Zr$_{3}$Nb$_{2}$N$_{5}$ in R-3m, at 3 GPa by DFT (LDA) → mean atomic volume 11.0 Å³ per atom
Ga$_{2}$Al$_{2}$PAs$_{3}$ in Cm by PBE+D4 → directionally averaged hole effective mass (harmonic mean) 0.184 m₀
VC in P-6m2, -1% biaxial strain in the (0001) plane by MACE-MPA-0 (machine-learned potential) → wavenumber of the lowest-lying optical phonon at the Brillouin zone centre (negative if imaginary) 489.2 cm⁻¹
cubic SrSnO$_{3}$ in Pm-3m by PET-MAD-S 1.6 (machine-learned potential) → G$_{H}$ 102.0 GPa, E$_{VRH}$ 252.4 GPa, elastic modulus C$_{11}$ 322.2 GPa, elastic modulus C$_{12}$ 79.59 GPa, elastic modulus C$_{44}$ 90.76 GPa, Voigt-Reuss-Hill Poisson ratio ν$_{VRH}$ 0.238
CdHgTe2 in P1 by DFT-PBE → mean atomic volume 32.6 Å³ per atom
clinopyroxene MgGeO$_{3}$ by DFT (r2SCAN) → electron effective mass 0.37 m₀
rocksalt InN in Fm-3m by DFT (LDA) → mean atomic volume 12.4 Å³ per atom; vs observed: InN (P63mc): volume 15.39 Å³/atom (diffraction)
NaMgAs in P4/nmm by DFT (r2SCAN) → wavenumber of the lowest-lying optical phonon at the Brillouin zone centre (negative if imaginary) 80.80 cm⁻¹, ε$_{∞}$ (isotropic average) 6.661, orientationally averaged refractive index in the long-wavelength limit 2.581
NbWS$_{4}$ in Cm, -3% uniaxial strain along [010] by rev-vdW-DF2 → mean atomic volume 18.0 Å³ per atom
Ca$_{2}$ScMnBi$_{4}$ in P-4m2 by PET-OMat-S (machine-learned potential) → mean atomic volume 29.1 Å³ per atom
MoO3-II in P21/m by rev-vdW-DF2 → mean atomic volume 12.8 Å³ per atom; vs observed: MoO3 (Pnma): volume 12.69 Å³/atom (diffraction)
W3Al in Immm, +3.6% uniaxial strain along [001] by r2SCAN+rVV10 → density of electronic states g(E) within roughly 0.2 eV on either side of the Fermi level 0.626 states/eV per atom, mean Fermi speed 4.125 10⁵ m/s, strain energy 17.08 meV/atom, axial stress under uniaxial loading (tensile positive) 9.778 GPa
ZrMoO$_{4}$ in P2$_{1}$, +4.5% uniaxial strain along [001] by DFT-PBEsol → density of electronic states g(E) within roughly 0.4 eV on either side of the Fermi level 0.340 states/eV per atom, strain energy 14.52 meV/atom, axial stress under uniaxial loading (tensile positive) 9.885 GPa
cubic CsMnF$_{3}$ in Pm-3m by SCAN → magnetic moment per atom 0.00 Bohr magnetons per atom
Mg4S3Te in Pm, +1.5% uniaxial strain along [010] by DFT (r2SCAN) → first-shell S bond distance (max.) 2.495 angstrom, mean strain normal to the load axis -0.563 %
YAu$_{2}$Tl in Fm-3m by DFT (r2SCAN) → calculated bandgap energy 0.00 eV